{"compound": "LaSb5O12", "space_group": "R-3m", "system": "-1.2% biaxial strain in the (0001) plane", "method": "revPBE", "electron effective mass [electron masses]": 1.03}
{"compound": "Co2GdSi2", "space_group": "I4/mmm, #139", "system": "-2.4% [001] uniaxial strain", "method": "PBE", "volume [Å³ per atom]": 14.7}
{"compound": "silver nitrate (AgNO3)", "space_group": "R-3c, #167", "method": "r2SCAN", "lowest optical phonon at the zone centre (negative if imaginary) [cm⁻¹]": -44.16, "mean electronic relative permittivity": 3.478, "long-wavelength refractive index (mean over directions)": 1.865, "lab value": "AgNO3 (Pbca): refractive index = 1.744 (293 K)"}
{"compound": "Pd4GeSi3", "space_group": "Pm, #6", "method": "PET-OMat-S (machine-learned potential)", "volume [Å³ per atom]": 15.5}
{"compound": "W3GePb5", "space_group": "Fmm2", "method": "PBE", "density [g/cm³]": 13.89, "mean distance to the nearest neighbour [Å]": 2.824, "lattice constant a [Å]": 5.070, "lattice constant b [Å]": 15.28, "mean distance from the Pb site to its 10 nearest neighbours [Å]": 3.172}
{"compound": "β-molybdenum disilicide", "space_group": "P6222, #180", "method": "PBE", "formation energy [eV per atom]": -0.47, "lab value": "MoSi2 (I4/mmm): formation enthalpy = -132 kJ/mol (298 K, Knudsen effusion)"}
{"compound": "B2 MgSc", "space_group": "Pm-3m", "system": "-1.6% uniaxial strain along [110]", "method": "r2SCAN", "density of states within about 0.2 eV of the Fermi level [states/eV per atom]": 1.070, "mean Fermi velocity [10⁵ m/s]": 3.618, "energy relative to the unstrained cell [meV/atom]": 1.345, "uniaxial stress, positive in tension [GPa]": -1.198}
{"compound": "NiFeB", "space_group": "Ima2, #46", "system": "(001)-plane biaxial strain: +2.4%", "method": "PBEsol", "lattice constant a [Å]": 4.287, "lattice constant b [Å]": 5.109, "lattice constant c [Å]": 4.852, "density [g/cm³]": 7.835, "mean distance to the nearest neighbour [Å]": 2.121, "shortest distance from Fe to its first shell of neighbours [Å]": 2.133}
{"compound": "Cu5Au3Sb8", "space_group": "P-3m1, #164", "system": "(0001)-plane biaxial strain: +2%", "method": "r2SCAN", "volume [Å³ per atom]": 21.4}
{"compound": "Ba2ZrSnO6", "space_group": "P4/mmm", "method": "rigid-ion Morse (force field)", "shear modulus (Hill average) [GPa]": 99.09, "Young's modulus (Hill average) [GPa]": 248.2, "elastic constant C11 [GPa]": 324.9, "elastic constant C12 [GPa]": 88.78, "elastic constant C13 [GPa]": 90.35, "elastic constant C33 [GPa]": 315.0}
{"compound": "Zn2SbI", "space_group": "P-6m2, #187", "method": "PBEsol", "remark": "without LO-TO splitting", "highest zone-center phonon [cm⁻¹]": 142}
{"compound": "Ti6HfN7", "space_group": "C2/m, #12", "system": "-2.4% [001] uniaxial strain", "method": "PBE", "density of states within about 0.4 eV of the Fermi level [states/eV per atom]": 0.408, "energy relative to the unstrained cell [meV/atom]": 7.292, "uniaxial stress, positive in tension [GPa]": -9.442}
{"compound": "In4SbBi3", "space_group": "Pmma", "system": "Pmma order with 25% unlike pairs", "method": "PBE", "lattice constant a [Å]": 7.066, "lattice constant b [Å]": 7.065, "lattice constant c [Å]": 9.829, "density [g/cm³]": 8.176, "mean distance to the nearest neighbour [Å]": 3.114}
{"compound": "Zr3PbO4F6", "space_group": "Fm-3m, #225", "system": "at p = 16 GPa", "method": "HSE06@PBE", "calculated band gap [eV]": 3.86}
{"compound": "AlCuNBr", "space_group": "R3m, #160", "method": "PBEsol", "formation energy [eV per atom]": 0.03}
{"compound": "hafnium germanate (HfGeO4)", "space_group": "P-421m, #113", "system": "(001)-plane biaxial strain: +1.2%", "method": "PW91", "hole mass (harmonic mean over directions) [m_e]": 1.963}
{"compound": "HfSi3C4", "space_group": "P3m1, #156", "system": "at p = 20 GPa", "method": "r2SCAN", "lattice constant a [Å]": 3.085, "lattice constant c [Å]": 20.75, "density [g/cm³]": 6.035, "mean distance to the nearest neighbour [Å]": 1.882, "shortest distance from C to its first shell of neighbours [Å]": 1.822, "longest distance from C to its first shell of neighbours [Å]": 2.112}
{"compound": "yttrium scandate (YScO3)", "space_group": "I4/mcm, #140", "method": "HSE06", "calculated band gap [eV]": 4.52, "lab value": "YScO3 (amorphous): band gap = 6.0 eV (film)"}
{"compound": "inverse perovskite InLa3N", "method": "PBE", "lowest optical phonon at the zone centre (negative if imaginary) [cm⁻¹]": 79.89}
{"compound": "BiScSr2O6", "space_group": "P4/mmm, #123", "method": "RPBE", "calculated band gap [eV]": 0.00}
{"compound": "LaYO3", "space_group": "P3m1", "method": "PBE", "lowest optical phonon at the zone centre (negative if imaginary) [cm⁻¹]": 112.7, "mean electronic relative permittivity": 4.612, "long-wavelength refractive index (mean over directions)": 2.148, "birefringence (extraordinary less ordinary index)": -0.046}
{"compound": "ReSnSe4", "space_group": "P3m1, #156", "system": "at p = 4 GPa", "method": "rev-vdW-DF2", "volume [Å³ per atom]": 21.7}
{"compound": "Sn2ZnMgO6", "space_group": "R3, #146", "method": "HSE03", "calculated smallest direct gap [eV]": 3.424}
{"compound": "V4GeSi7", "space_group": "C2", "method": "LDA", "remark": "doubtful: it includes the strain energy of another functional's geometry", "formation energy [eV per atom]": -0.50}